Computed values

Formula & Space group & experimental value & Functional & Calculated bandgap [eV] \\
\hline
Ca3Mn2N2F4 & Immm & - & HSE06 & 1.70 \\
Ac$_2$CuO$_4$ & I4/mmm & - & HSE06 & 3.15 \\
spinel Al$_2$Se$_4$Zn & - & Al2Se4Zn (I-4): band gap 3.52 eV (at 13 K, by optical spectroscopy, on a single crystal) & PBE & 1.37 \\
BrFPb & P4/nmm & - & an optimally tuned hybrid with spin-orbit coupling & 3.93 \\
CsHgPb & I$\bar{4}$ & - & r²SCAN & 0.37 \\
BrCl$_2$HO$_2$ & P2$_1$ & - & HSE06 & 3.07 \\
ordered Na$_{0.2}$Li$_{0.8}$F & R$\bar{3}$m & - & HSE06 & 9.99 \\
Br$_4$Cs$_2$Mn & Pnma & - & r²SCAN+rVV10 & 3.63 \\
AuCsF$_4$ & Immm & - & r²SCAN & 2.93 \\
LuCuSe2 & P3m1 & - & HSE06 & 2.05 \\
Bi$_4$Li$_6$Mg$_3$ & R3m & - & r²SCAN & 0.50 \\
HgCd2F6 & I4/mmm & - & HSE06 & 3.98 \\
I$_6$Nb$_2$Se & Cc & - & HSE06 & 1.14 \\
C$_2$VW & P$\bar{6}$m2 & - & r²SCAN & 0.00 \\
rhombohedral perovskite Cl$_3$CsGe & - & - & HSEsol & 2.57 \\
FHfO$_2$Tl & Pnma & - & HSE06 & 2.61 \\
Co$_4$H$_5$O$_{10}$Rh & P2$_1$ & - & r²SCAN+U+rVV10 & 0.44 \\
IOsSe & P2$_1$/c & - & optB86b-vdW & 0.00 \\
HgPbSe$_4$Tl$_2$ & I$\bar{4}$2m & - & HSE06 & 0.26 \\
ordered In$_{0.5}$Al$_{0.5}$As & Pmc2$_1$ & - & HSE06 & 1.56 \\
HgAu2S4 & P-1 & - & HSE06 & 0.26 \\
BaO$_6$PbZr$_2$ & R3 & - & HSE06 & 4.87 \\
GePtTe & P2$_1$3 & - & r²SCAN & 0.37 \\
ordered CuSn$_{0.5}$Si$_{0.5}$S$_2$ & P3$_1$21 & - & r²SCAN+rVV10 & 1.43 \\
AlO$_8$Ti$_3$Tl & R$\bar{3}$m & - & HSE06 & 3.62 \\
Mn2Ge & I4/mmm & - & r²SCAN & 0.00 \\
chalcostibite CuS$_2$Sb & Pnma & band gap 1.5 eV (approximate) & HSEsol & 1.55 \\
cubic CsSrCl3 & Pm-3m & - & HSE06 & 6.41 \\
ClLuS & Pmmn & - & HSE06 & 3.86 \\
Cu$_6$La$_4$O$_4$Se$_5$ & I4/mmm & - & r²SCAN & 1.16 \\
Fe$_2$P$_2$U & I4/mmm & - & PBE & 0.00 \\
AgAuI$_6$K$_2$ & C2/m & - & HSE06 & 1.14 \\